Task: estimate the DFT (r2SCAN) result for SrMgMn2Sn2 (space group P4/nmm).
Answer: maximum local moment m$_{max}$ 4.24 Bohr magnetons, net magnetization 0.00 T and energy gain of the FM state over the most stable alternative spin configuration -187 meV per magnetic atom

Q: What does r2SCAN+U give for FeMnAcSrO$_6$ (space group P6$_3$/mmc, no. 194)?
A: The maximum local moment m$_{max}$ is 3.83 Bohr magnetons, the net magnetization is 0.00 T and the energy gain of the FM state over the most stable alternative spin configuration is -100 meV per magnetic atom.

Q: What does r2SCAN+U+rVV10 give for CoNbBr6 (space group C2)?
A: The mass density is 4.60 g/cm3 and the energy relative to the most stable decomposition products is 38 meV per atom.

Task: estimate the DFT (PBE) result for Pb$_3$Cs$_2$S$_4$ (space group Ibam, no. 72).
Answer: E$_{form}$ -0.71 eV per atom

Q: What does DFT (r2SCAN) give for Cu$_2$Mn$_2$AsP (space group C222, no. 21)?
A: The maximum local moment m$_{max}$ is 3.78 Bohr magnetons, the net magnetization is 0.00 T and the energy gain of the FM state over the most stable alternative spin configuration is -328 meV per magnetic atom.

Task: estimate the r2SCAN+rVV10 result for Ga$_2$BeSiP$_4$ (space group I$\bar{4}$2m, no. 121).
Answer: net spin moment 0.00 μB per atom

Task: estimate the r2SCAN+rVV10 result for PdK$_2$P$_2$ (space group Cmcm, no. 63).
Answer: computed smallest valence-to-conduction band separation at the same k-point 1.16 eV

Q: What does HSE06, on r2SCAN+rVV10's cells give for CaB$_2$Se$_4$ (space group Cccm, no. 66)?
A: The dE_g/d(ln V) (HSE06) is 2.59 eV and the pressure coefficient of the HSE06 band gap is -56.6 meV per GPa.

Q: What does hybrid DFT (HSE06) give for MnLi$_2$H$_4$ (space group Fd$\bar{3}$m, no. 227)?
A: The computed E$_{gap}$ is 3.92 eV.

Task: estimate the DFT (r2SCAN) result for Ti2CN (space group P4/mmm).
Answer: incompressibility 282 GPa

Task: estimate the DFT (r2SCAN) result for Ni$_4$LaSrP$_4$ (space group P4/mmm, no. 123) (no spin).
Answer: E$_{form}$ -0.96 eV per atom

Q: What does DFT (PBE) give for Ir$_7$Mo$_3$Li$_5$ (space group P3m1, no. 156)?
A: The E$_{form}$ is -0.16 eV per atom.

Task: estimate the r2SCAN+rVV10 result for SnMgLi$_2$S$_4$ (space group Pmn2$_1$, no. 31).
Answer: average volume per atom 21.9 Å³ per atom

Task: estimate the DFT (r2SCAN) result for CeRu2Zn5 (space group Immm).
Answer: net spin moment 0.00 μB per atom

Task: estimate the DFT (r2SCAN) result for AlFe$_3$Zr$_2$ (space group R$\bar{3}$m, no. 166).
Answer: E$_{form}$ -0.29 eV per atom

Task: estimate the DFT (PBE) result for Pt$_6$HfSc (space group P6$_3$/mmc, no. 194).
Answer: E$_{form}$ -1.04 eV per atom

Task: estimate the PBE0 result for FeAgRb$_2$Cl$_6$ (space group Fm$\bar{3}$m, no. 225).
Answer: computed smallest valence-to-conduction band separation at the same k-point 3.00 eV and mass density 3.39 g/cm3

Q: What does AFQMC on cohesion (with the RPA's size correction) give for AlSbO4 (space group Cmmm)?
A: The AFQMC cohesive energy is 5.22 eV per atom and the proportion of the cohesion energy arising from correlation effects is 42 %.

Task: estimate the r2SCAN+U fit to orders, Monte Carlo result for Cr2O5 (space group C2/m) (transition: Néel).
Answer: Néel point from a spin-model fit to magnetic orders 73 K
Experiment gives Cr2O5 (phase not stated) a Néel temperature of 100 K.

Task: estimate the hybrid DFT (HSE06) result for Cs2NaAlBr6 (space group Fm-3m).
Answer: computed smallest valence-to-conduction band separation at the same k-point 3.80 eV, mass density 3.97 g/cm3 and energy relative to the most stable decomposition products 54 meV per atom

Task: estimate the r2SCAN+U+rVV10 result for SnMoCl6 (space group P2).
Answer: maximum local moment m$_{max}$ 2.06 Bohr magnetons, net magnetization 0.00 T and energy gain of the FM state over the most stable alternative spin configuration -7.6 meV per magnetic atom

Q: What does DFT (r2SCAN) give for Ba3Ti2O6 (space group I4/mmm)?
A: The E$_{form}$ is -3.09 eV per atom.

Task: estimate the DFT (r2SCAN) result for uranium trioxide (UO$_3$) (space group Pmmm, no. 47).
Answer: average volume per atom 18.3 Å³ per atom
As measured, UO3 (Pm-3m) has a volume of 18.06 Å³/atom (diffraction).

Q: What does DFT (r2SCAN) give for FeIn2O4(OH) (space group P3m1)?
A: The maximum local moment m$_{max}$ is 3.68 Bohr magnetons, the net magnetization is 0.00 T and the energy gain of the FM state over the most stable alternative spin configuration is -267 meV per magnetic atom.